Computed values

WC run on trigonal AlAgS2 (P3m1, no. 156) finished: calculated minimum direct energy gap = 1.760 eV [experiment: AlAgS2 (chalcopyrite, I-42d): band gap = 3.13 eV]
rev-vdW-DF2 run on rhombohedral SnSe2 (R-3m, no. 166) (remark: doubtful: the gap is so narrow that the bands may be crossed or inverted) finished: calculated minimum direct energy gap = 0.269 eV [experiment: SnSe2 (CdI2 type (C6), P-3m1): smallest direct gap = 1.62 eV (direct transition, optical absorption)]
HSE06@PBE run on rhombohedral SnCdO3 (R32, no. 155), lattice fixed to that of ZnSnO3 finished: calculated minimum direct energy gap = 2.670 eV [experiment: unstrained SnCdO3 (Pnma): band gap = 3.0 eV (powder)]
HSE06+D3 run on orthorhombic SnH3Cl (Cmc21, no. 36), at a pressure of 1 GPa finished: calculated minimum direct energy gap = 5.776 eV, direction-averaged hole mass mh (harmonic mean) = 1.387 m₀
DFT-HSE06 run on monoclinic V2WO6 (C2, no. 5), magnetic moments reversed on every other (110) plane finished: calculated minimum direct energy gap = 1.400 eV, largest on-site spin moment = 1.310 μB [experiment: V2WO6 (P42/mnm): ordered moment = 0.9 μB (for V, neutron powder diffraction)]
HSE06+D3 run on C16H16N2S4 (P-1) finished: calculated minimum direct energy gap = 3.025 eV
N12-SX run on CdBi2S4 (R-3m) finished: calculated minimum direct energy gap = 1.692 eV
DFT-r2SCAN run on Na3SiTe3 (C2/m) finished: calculated minimum direct energy gap = 1.944 eV
SCAN run on monoclinic HfGeO4 (C2/m, no. 12), lattice fixed to that of TiGeO4 finished: calculated minimum direct energy gap = 4.710 eV
sX-LDA run on monoclinic V2Sr2O7 (C2/m, no. 12) finished: calculated minimum direct energy gap = 5.088 eV [experiment: V2Sr2O7 (P-1): band gap = 2.97 eV (powder, UV-visible absorption edge)]
DFT-HSE06 run on rhombohedral AlBiCl6 (R-3, no. 148) finished: calculated minimum direct energy gap = 4.467 eV, median optical transition energy = 7.757 eV
DFT-r2SCAN run on KLaTe4 (P4/nbm) finished: calculated minimum direct energy gap = 1.407 eV